DFT results

r2SCAN+D3(BJ)-ATM gives CaZnGeSe4 [I-4] (remark: doubtful: it includes the strain energy of another functional's geometry) a formation energy of -0.95 eV/atom.

HSE06 predicts that Zn2Cd3HgO6 [P1] has a hole mass (harmonic mean over directions) of 0.404 m_e.

LDA gives Ti3Sn [I4/mmm] a density of states within about 0.2 eV of the Fermi level of 1.111 states/eV per atom and a mean Fermi velocity of 2.418 10⁵ m/s.

SevenNet-0 (machine-learned potential) gives Co2NiSi3P6 [C2] (biaxially strained by -2.4% in the (010) plane) (remark: doubtful: it relaxed to a cell whose proportions differ from the given one's by over 8%; without LO-TO splitting) a highest zone-center phonon of 459 cm-1.

mBEEF gives MnPd [P4/mmm] a volume of 14.9 Å³/atom. Experimentally, it has a volume of 14.84 Å³/atom (diffraction).

PET-OMAD-S (machine-learned potential) predicts that K2ZnGeCl6 [R3] ((10-10) in-plane biaxial strain of +3%, no out-of-plane cell relaxation) has an energy relative to the unstrained cell of 2.768 meV/atom and a mean in-plane stress, positive in tension of 0.464 GPa.

PBEsol gives Cd3ZnSe4 [I-42m] a volume of 26.5 Å³/atom.

PBEsol gives ZnCN2 [R-3m] a calculated smallest direct gap of 3.245 eV.

r2SCAN+SOC gives Zr5TiSn2 [I4/mmm] a density of states within about 0.4 eV of the Fermi level of 1.173 states/eV per atom.

PBEsol predicts that RbYIn2F6 [R3] has a shear modulus (Hill average) of 3.87 GPa, a Young's modulus (Hill average) of 9.88 GPa, an elastic constant C11 of 26.05 GPa, an elastic constant C12 of 19.90 GPa and an elastic constant C13 of 3.06 GPa.

r2SCAN+rVV10 gives PtAg2Cu3 [P2/m] (fixed NiAg2Cu3 cell) a calculated band gap of 0.00 eV.

AM05 gives In2Ga2P3Bi [R3m] a density of states within about 0.2 eV of the Fermi level of 0.076 states/eV per atom.

HSEsol gives ZrTa2MoSi2 [Cm] a density of states within about 0.2 eV of the Fermi level of 0.418 states/eV per atom.

PET-OMat-S+D3(BJ) (machine-learned potential) predicts that CsBaP [P4/nmm] has an elastic constant C44 of 2.28 GPa and a Poisson's ratio (Hill average) of 0.351.

r2SCANh predicts that Be3SO2 [Cmc21] has an energy of mixing from BeO and BeS in the P63mc structure of 221.4 meV/atom.

r2SCAN predicts that SiGe2 [Pnnm] has a lowest optical phonon at the zone centre (negative if imaginary) of 77.08 cm⁻¹.